Simulation summary

IrPtO₄ [Cmmm, orthorhombic] / DFT-PBE / lattice constant a 6.416 Å / lattice constant b 6.449 Å / lattice constant c 3.202 Å / density 11.31 g/cm³ / mean distance to the nearest neighbour 1.984 Å / shortest distance between two atoms 1.970 Å
rock salt titanium carbide(001) slab, thickness t = 4.3 Å / BLYP / density of states within about 0.2 eV of the Fermi level 0.192 states/eV per atom
CsKMnH6 [F-43m] / MACE-MPA-0 (machine-learned potential) / elastic constant C11 36.57 GPa / elastic constant C12 20.19 GPa / elastic constant C44 -19.26 GPa
AuCuSn₂(010) slab [Imm2, orthorhombic], thickness t = 15.7 Å / DFT-PBE / work function 4.47 eV
Cr₂SeTe [P4mm, tetragonal], atomically thin sheet, 1-layer / DFT-PBEsol (remark: doubtful) / work function 3.74 eV
Co₂NiFe [P4/mmm, tetragonal] / PET-OMat-S (machine-learned potential) / formation energy -0.03 eV per atom
AlGaH₆ [Imma, orthorhombic], Sn incorporated on the Al sublattice, 1 in every 4 substituted / DFT (LDA) / substitution energy 2.13 eV
spinel Y2CdSe4 [Fd-3m] / PET-MAD-S 1.6 (machine-learned potential) / volume 28.9 Å³ per atom
PbSnS₂(110) slab [Pmc2₁, orthorhombic], thickness t = 11.9 Å / DFT-PBE / electron affinity 3.56 eV
Ga₂TeSe [P6̄m2, hexagonal], As incorporated on the Te sublattice, 1 in every 8 substituted / PBE+D3(BJ) / lattice constant a 3.929 Å / lattice constant c 16.12 Å / mean distance from the doped site to its 3 nearest neighbours 2.440 Å / change in volume per atom -2.207 %
InAlN₂ [P3m1, trigonal], neutral N on the Al site, 36-atom host supercell, chemical potentials taken from the elemental phases / PET-OMat-S (machine-learned potential) / formation energy 7.18 eV
indium monotelluride (InTe) [Fm3̄m, cubic], (001)-oriented surface, thickness t = 6.3 Å / DFT (LDA) / density of states within about 0.2 eV of the Fermi level 0.390 states/eV per atom
NbW₆ [Fmmm, orthorhombic] / DFT-PBE / volume 16.4 Å³ per atom
PdNi₅(001) slab [P2/m, monoclinic], thickness t = 12.2 Å / DFT-PBEsol / surface energy 2.39 J/m²
Mo₃S₄SeTe [Cm, monoclinic], Br incorporated on the S sublattice (site 1 of 4), 1 in every 20 substituted / PBE+D3(BJ) / substitution energy 1.66 eV
beta-tin nitride / hybrid DFT (HSE06) / calculated band gap 1.38 eV [expt.: Sn3N4 (γ, spinel, Fd-3m): band gap = 1.55 eV]
Mg₆CrZnO₈ [P4/mmm, tetragonal], P incorporated on the O sublattice (next to 4 Mg and 2 Zn), 1 in every 16 substituted / DFT-PBEsol (remark: doubtful) / substitution energy 5.88 eV
Al4Sb3As [P-43m] / LAK / bulk modulus 56 GPa
SnGe₂SeTe₂(112̄0) slab [P3m1, trigonal], thickness t = 8.4 Å / HSE06@PBE / calculated smallest direct gap 1.317 eV
beta-indium monoselenide, P incorporated on the Se sublattice, 1 in every 16 substituted / PBE0 / calculated widest gap near the Fermi level 0.736 eV / calculated gap between filled and empty levels 0.000 eV [expt.: undoped InSe (P63/mmc): band gap = 1.27 eV (300 K, optical absorption)]
SnGeS₄ [I4₁/a, tetragonal], Al incorporated on the Ge sublattice, 1 in every 10 substituted / revPBE+D3(BJ) (remark: doubtful) / net spin moment of the cell 0.001 μB / largest spin moment on one atom 0.000 μB
Cs₃La₃Si₂I₄ [Cc, monoclinic], Ca incorporated on the La sublattice (site 1 of 3), 1 in every 6 substituted / DFT-PBEsol (remark: doubtful) / net spin moment of the cell 0.000 μB / largest spin moment on one atom 0.000 μB
NbIn₃N₄ [Pm3̄m, cubic] / PET-OMAD-S (machine-learned potential) / bulk modulus 192 GPa
Fe₃CoPdNi [Amm2, orthorhombic] / DFT (r2SCAN) / density of states within about 0.4 eV of the Fermi level 0.738 states/eV per atom / spin polarisation near the Fermi level -66.14 % / largest spin moment on one atom 3.058 μB
R-manganese dioxide(100) slab, thickness t = 13.6 Å / PBE+U (remark: not the ground state) / net magnetic moment 1.00 μB per atom
1T-TiSe2 [P-3m1], sheet, 2 layers / LDA (VWN) / density of states within about 0.2 eV of the Fermi level 0.310 states/eV per atom
rock salt magnesium oxide / DFT-PBEsol / calculated smallest direct gap 4.286 eV [expt.: band gap = 7.5 eV (rocksalt, approximate value)]
orthorhombic tridymite (silica) [C222₁, orthorhombic], (110)-oriented surface, thickness t = 4.4 Å / HSE06@PBE / calculated smallest direct gap 7.243 eV [expt.: bulk SiO2 (P42/mnm): optical gap = 8.75 eV (single crystal, 290 K, optical absorption threshold)]
WMo₃S₆Se₂ [P3m1, trigonal] / PBE+D3(BJ) / calculated widest gap near the Fermi level 0.312 eV / calculated gap between filled and empty levels 0.312 eV
NaScZn₄N₄ [P2/m, monoclinic], neutral Zn vacancy (4-fold site), 30-atom host supercell, chemical potentials taken from the elemental phases / MACE-MPA-0 (machine-learned potential) / formation energy 1.04 eV
BiSbSe₃(010) slab [Cc, monoclinic], thickness t = 7.5 Å / DFT-PBE / calculated band gap 1.01 eV
LaNiBN(100) slab [P4/nmm, tetragonal], thickness t = 3.8 Å / DFT (r2SCAN) / work function 2.68 eV